Q: What does r2SCAN+rVV10 give for NbCuF8 (Cmmm)?
A: The formation energy from the elements is -2.55 eV/atom.

Task: estimate the DFT-r2SCAN result for Mg2Ag3AsO6 (P3_112).
Answer: formation energy from the elements -1.55 eV/atom

Q: What does DFT-r2SCAN give for Pd2Rh3Nb (P-3m1)?
A: The cell volume per atom is 14.6 Å3/atom.

Task: estimate the DFT-r2SCAN result for Sc2Si2O7 (scandium pyrosilicate) (P4_32_12).
Answer: formation energy from the elements -3.41 eV/atom

Task: estimate the r2SCANh result for SnHf22UO24N16 (P1).
Answer: formation energy from the elements -2.88 eV/atom

Q: What does DFT-r2SCAN give for a neutral O vacancy in NbO(AsO4) (P4/n) (O-rich)?
A: The defect formation enthalpy ΔH_f is 2.51 eV.

Task: estimate the r2SCAN+rVV10 result for Ga27Cs8As19 (R3).
Answer: bulk elastic modulus 53 GPa

Task: estimate the DFT-HSE06 result for AgAlBr4 (I-4).
Answer: theoretical electronic band gap 4.54 eV

Q: What does r2SCAN+rVV10 give for ordered InAs0.25P0.75 (P-43m)?
A: The hydrogenic donor binding energy is 4.7 meV, the donor Bohr radius is 115.6 Å and the effective static dielectric constant seen by a point charge is 13.2.

Task: estimate the DFT-r2SCAN result for Hf3RhB4 (Pmmm).
Answer: density 12.08 g/cc, E_hull (compound itself excluded from the hull) 42 meV atom⁻¹, atomization energy per atom 7.16 eV/atom and N(E_F) 0.30 per eV per atom

Task: estimate the DFT-r2SCAN result for Ag2ZnCl4 (Pnma).
Answer: theoretical electronic band gap 2.47 eV

Task: estimate the r2SCAN+rVV10 result for Al7Cr3Te14 (P3).
Answer: cell volume per atom 30.1 Å3/atom

Task: estimate the r2SCAN+D4 result for Sc6NbTe7I7 (R32).
Answer: formation energy from the elements -1.25 eV/atom

Task: estimate the DFT-r2SCAN result for CoFe3Sc2 (Cmcm).
Answer: largest site-resolved magnetic moment 2.67 μB, μ_0M_s 0.91 T, spin polarization ratio at the Fermi energy (absolute value) 2 % and lowest energy among non-FM spin configurations, referenced to FM 180 meV per magnetic atom

Task: estimate the DFT-r2SCAN result for AlBO3 (aluminium orthoborate) (C2/c).
Answer: formation energy from the elements -2.91 eV/atom

Task: estimate the r2SCAN+U result for Ti3AlO8 (Pmmn).
Answer: elastic shear modulus 61 GPa and E-modulus 165 GPa

Q: What does DFT-r2SCAN give for ZnNi2Ge3 (R-3m)?
A: The bulk elastic modulus is 123 GPa.

Q: What does DFT-r2SCAN give for Sn15MoGe32Si16 (P-4)?
A: The bulk elastic modulus is 69 GPa.

Task: estimate the r2SCAN+rVV10 result for the (11-23) surface of Pb3Te4 (R-3m).
Answer: work function Φ 4.69 eV

Task: estimate the a learned potential, on slabs that it relaxed and DFT didn't result for YSrSb (P4/nmm).
Answer: average surface energy of the equilibrium crystal shape from slabs relaxed with a machine-learned potential rather than DFT 0.68 J/m2, surface area share of the dominant form in the equilibrium morphology (slabs relaxed by ML potential, not DFT) 40 %, flatness of the equilibrium crystal shape from slabs relaxed with a machine-learning potential rather than DFT 1.6, elongation of the Wulff construction from slabs optimized with a machine learning interatomic potential but not with DFT 1 and sphericity of the equilibrium crystal shape from slabs relaxed with a machine-learning potential rather than DFT 0.88

Task: estimate the DFT-r2SCAN result for MgBAsO5 (P2_1/c).
Answer: bulk elastic modulus 183 GPa

Q: What does DFT-r2SCAN give for Re4W2NbTa3(101) (I4/mmm)?
A: The E_surf is 3.50 J/m2.

Q: What does DFT-r2SCAN give for the (010) surface of CaWO4 (P2/c)?
A: The E_surf is 0.39 J/m2.

Task: estimate the DFT-r2SCAN result for YDy3N4 (P6_3/mmc).
Answer: elastic shear modulus 55 GPa and E-modulus 147 GPa

Q: What does r2SCAN+rVV10 give for LiMg4Cd2AlTe8 (I-4m2)?
A: The net spin moment is 0.00 μ_B/atom.

Q: What does r2SCAN+rVV10 give for Si4TeBr6 (I-4)?
A: The net spin moment is 0.00 μ_B/atom.

Task: estimate the r2SCAN+U result for WMo2O6 (P42/mnm).
Answer: net spin moment 0.00 μ_B/atom

Q: What does DFT-r2SCAN give for a neutral nitrogen-site vacancy in Nb6Zr20CaN27 (Fm-3m)?
A: The change in net magnetic moment per vacancy is 0.00 μB.

Q: What does r2SCAN+rVV10 give for Ag3Pd2 (Immm)?
A: The theoretical electronic band gap is 0.00 eV.

Measurements on AgSbS2 (C2/c) find a volume of 23.17 Å³/atom (diffraction).
Task: estimate the r2SCAN+rVV10 result for AgSbS2 (silver antimony disulfide) (Pnma).
Answer: cell volume per atom 25.0 Å3/atom

Q: What does r2SCAN+rVV10 give for Bi2BaO6 (P-31m)?
A: The formation energy from the elements is -1.54 eV/atom.

Q: What does DFT-r2SCAN give for Nb2S (P4/nmm)?
A: The formation energy from the elements is -0.77 eV/atom.